TaV2Se6 (space group P-31m) / r2SCAN+rVV10 / largest atomic moment: 1.54 μB / magnetisation: 0.18 T / size of the spin polarisation at Fermi level: 84 % / lead of parallel spins over the best other order: 9 meV per magnetic atom
Hf4C3 (space group Cmmm, No. 65), spin-orbit: if heavy / the Boltzmann equation for a metal (on r2SCAN's electron-phonon coupling, with PBEsol's spin-orbit correction) / phonon-limited resistivity at 300 K in r2SCAN, with any correction for spin-orbit coupling: 34.54 μΩ cm / phonon-limited resistivity at 300 K along the best direction in r2SCAN, with any correction for spin-orbit coupling: 30.97 μΩ cm / ratio of the highest to the lowest resistivity by direction in r2SCAN, with any correction for spin-orbit coupling: 1.32 / mean free path of electrons at 300 K in r2SCAN, with any correction for spin-orbit coupling: 5.9 nm / Drude lifetime of the electrons at 300 K: 13.1 fs / resistivity at 300 K of a square wire 8 nm wide in r2SCAN, with any correction for spin-orbit coupling: 51.4 μΩ cm
Na3TlF6 (space group R3, No. 146) / r2SCAN+rVV10 / density: 4.62 g/cm³ / energy above competing phases: 14 meV/atom / cohesive energy: 3.74 eV/atom
Ba3CeTe7 (space group Imm2, No. 44), temperature: 600, bands: hse06, carriers: holes, doping: 19 / phonons at Γ and the response to a field (r2SCAN+rVV10) / static permittivity, as AMSET was given it: 17.2 / polar phonon's effective energy: 15 meV
NaGa4N4H (space group P3m1), (0001) surface / r2SCAN meta-GGA (remark: may be polar) / surface energy: 1.10 J/m²
half-Heusler TaCoSn (space group F-43m), temperature: 300 / r2SCAN meta-GGA / lattice thermal conductivity along c at 300 K by the Boltzmann equation in r2SCAN: 23.22 W/(m K) [lab value: thermal conductivity = 5.7 W/(m K) (300 K, less the electrons' part)]
Tl4SnTe2Se (space group I4/mcm, No. 140) / r2SCAN+rVV10 / net magnetic moment: 0.00 μB per atom
LaYTi2O5S2 (space group P4/nmm, No. 129) / r2SCAN meta-GGA / net magnetic moment: 0.00 μB per atom
HgF2 (space group P42/mnm, No. 136) / HSE06 hybrid DFT / calculated band gap: 2.87 eV
Sr6Mg23Cd (space group Fm-3m, No. 225) / r2SCAN meta-GGA / formation energy: -0.08 eV per atom
Cs2KTlF6 (space group Fm-3m) / r2SCAN+rVV10 / formation energy: -2.73 eV per atom
LiW2O4I2Br3 (space group P-1, No. 2) / r2SCAN+rVV10 / density: 5.53 g/cm³ / energy above competing phases: 29 meV/atom / cohesive energy: 4.57 eV/atom
LiRuGa2 (space group Fm-3m, No. 225) / r2SCAN meta-GGA / net magnetic moment: 0.00 μB per atom
Cd2ZnBe7Te10 (space group P1) / r2SCAN+rVV10 / net magnetic moment: 0.00 μB per atom
Mg7Ge2Bi2 (space group Fd-3m) / HSE06 hybrid DFT / calculated band gap: 0.51 eV
MnTiO3 (space group R3c, No. 161) / r2SCAN+U / lowest optical vibration at Γ: 160 cm⁻¹
NbZn2Ga (space group Cmcm), (001) surface / r2SCAN meta-GGA / work function: 4.55 eV
MnSnN2 (space group Pna21, No. 33) / r2SCAN meta-GGA / density: 5.96 g/cm³ / energy above competing phases: 130 meV/atom / cohesive energy: 4.17 eV/atom
K8SnSb4 (space group Fd-3m) / r2SCAN meta-GGA / volume: 42.0 Å³ per atom [lab value: volume = 41.48 Å³/atom (diffraction)]
Ga2SnTe(211) slab (space group I-42d, No. 122) / r2SCAN+rVV10 / surface energy: 0.64 J/m²
siliceous ferrierite (SiO2) (space group Immm, No. 71) / HSE06, on the structure from r2SCAN, of the electrons alone, at long wavelengths / birefringence in HSE06: 0.032 / refractive index in HSE06: 1.362 [lab value: SiO2 (quartz, P3121): size of the birefringence = 0.009 (approximate value), refractive index = 1.5418 (at 656.3 nm, 293 K)]
Pb2ZnO3(100) slab (space group Cmc21, No. 36) / r2SCAN meta-GGA / ionization potential: 5.03 eV
Cu9Sc5Se12 (space group P2, No. 3) / Boltzmann equation in r2SCAN+rVV10 / share of the lattice thermal conductivity that is tunnelling between modes at 300 K by the Boltzmann equation in r2SCAN: 51.91 % / mean width of the phonons, as a share of their frequency, at 300 K by the Boltzmann equation in r2SCAN: 7.24 % / mean lattice thermal conductivity at 300 K by the Boltzmann equation in r2SCAN: 0.74 W/(m K)
Ti6SiN4 (space group Cmcm), (130) surface / r2SCAN meta-GGA / work function: 3.51 eV